Computed values

| Crystal | Space group | System | observed | Functional | Result |
|---|---|---|---|---|---|
| Cu2SiSe3 | #9 | - | a = 6.669, b = 11.797, c = 6.633 Å (single crystal, single-crystal X-ray diffraction, on the paper's own axes), density = 5.237 g/cm³ (β, monoclinic, X-ray density) | HSE06 hybrid DFT | unit cell dimension a 6.708 Å; lattice parameter b 11.84 Å; unit cell dimension c 6.675 Å; calculated density 5.161 g/cm³; average nearest-neighbor distance 2.318 Å; conventional unit cell angle β 107.9 degrees |
| AlGe9Si2 | #1 | intermediate defect pair | - | r2SCAN meta-GGA | unit cell dimension a 7.948 Å; lattice parameter b 7.991 Å; unit cell dimension c 10.61 Å; minimum distance between the two aluminum atoms 3.863 Å |
| Ta4CuGa | #124 | - | - | r2SCAN meta-GGA | unit cell dimension a 6.262 Å; unit cell dimension c 5.002 Å |
| Hf2N2O | #12 | carbon-on-nitrogen substitution (next to 4 Hf and 1 N), C doping level: 8.33% | - | r2SCAN meta-GGA | unit cell dimension a 13.75 Å; lattice parameter b 3.242 Å; unit cell dimension c 8.090 Å; mean dopant–neighbour distance over the 5 closest atoms 2.211 Å; per-atom volume change ΔV/V0 0.692 % |